| formula | space group | system | functional | remark | result | experiment |
|---|---|---|---|---|---|---|
| Ga7N3As3Sb | Imm2, no. 44 | - | PBEsol | - | calculated band gap 0.00 eV | - |
| ZnAg2SiO4 | Pc, no. 7 | - | r2SCAN | - | electron effective mass 0.34 m₀ | - |
| Al2Ga2AgCu3Te8 | C2, no. 5 | - | PBEsol | - | cell volume per atom 27.6 Å³ per atom | - |
| C4H10F4GeS2 | P21/c, no. 14 | pressurized to 1.5 GPa | r²SCAN+D3(BJ) | - | cell volume per atom 9.2 Å³ per atom | C4H10F4GeS2 (P21/c) at ambient pressure: volume = 10.28 Å³/atom (120 K, diffraction) |
| MgIr8 | I4/mmm | - | MACE-MPA-0 (machine-learned potential) | - | bulk modulus B 340 GPa | - |
| Al6PtCoRh4 | P4/mmm, no. 123 | - | LDA | - | net magnetic moment μ 0.00 μB/atom | - |
| Ti6RuBi | Pm-3 | at 6 GPa | r²SCAN+SOC | doubtful: the average over energy may be far from the value at the Fermi level itself, and can even change the other way | density of states within about 0.2 eV of the Fermi energy 1.178 states/eV per atom | - |
| NiS2 | P-3m1, no. 164 | - | rev-vdW-DF2 | - | formation energy from the elements -0.41 eV atom⁻¹ | NiS2 (phase not stated): formation enthalpy = -140 kJ/mol (298 K, from rhombic sulfur) |